PBE gives the (1 0 0) surface plane of tetragonal ordered ZnS0.8Te0.2 (space group I-4m2) (3.9 Å film) an ionization energy of 4.96 eV. HSE06@PBE predicts that a (10-10)-oriented film of magnesium monoxide (about 14 Å thick, with Cd for the outermost Mg) has an ionization energy of 6.64 eV. r2SCAN+rVV10 predicts that the (0 1 0) surface plane of orthorhombic Mg2ZnO3 (space group Immm) (4.3 Å film) has an ionization energy of 5.16 eV. optB88-vdW gives the (1 0 0) surface plane of tetragonal In2AlAs3 (space group I-4m2) (4.2 Å film) an ionization energy of 5.23 eV. PBE0@PBE gives the (1 1 0) surface plane of orthorhombic ZrGeTe4 (space group Cmc2_1) (11.6 Å film) an ionization energy of 5.35 eV. HSE06 gives the (11-20) surface plane of trigonal AlBN2 (space group P3m1) (4.3 Å film) an ionization energy of 5.73 eV. r2SCAN gives the (11-20) surface plane of trigonal lanthanum yttriate (space group P-3m1) (5.6 Å film) (remark: doubtful: the cell's symmetry or starting geometry may have kept it from a lower structure) an ionization energy of 3.93 eV. HSE06@PBE predicts that the (11-20) surface plane of rhombohedral TlYS2 (space group R-3m) (7.9 Å film) has an ionization energy of 5.21 eV. PBE gives the (0 0 1) surface plane of scheelite-type zirconium orthogermanate (5.3 Å film) an ionization energy of 7.38 eV. PBE gives the (0001) surface plane of hexagonal KMo3Te3 (space group P6_3/m) (4.6 Å film) an ionization energy of 4.30 eV. HSE06@PBE predicts that a 2D sheet of orthorhombic antimony(III) selenide (space group Pnma) (3 layers) has an ionization energy of 5.25 eV. Experimentally, Sb2Se3 (orthorhombic, Pbnm setting, Pnma) has an ionisation energy of 5.13 eV ((100) face, XPS valence band edge and secondary electron cut-off). PBEsol predicts that the (1 1 1) surface plane of cuprite-type argentous oxide (5.4 Å film) has an ionization energy of 5.41 eV. PBEsol predicts that the (11-20) surface plane of rhombohedral Cd2PI (space group R3m) (4.3 Å film) has an ionization energy of 5.70 eV. PBE gives a (110)-oriented film of aluminium nitride (about 11 Å thick) an ionization energy of 5.64 eV. PBE predicts that the (11-20) surface of Al5PAs4 (space group R3m) (8.0 Å film) has an ionization energy of 5.43 eV. PBEsol predicts that the (11-20) surface plane of rhombohedral InGaSbAs (space group R3m) (8.6 Å film) has an ionization energy of 4.74 eV.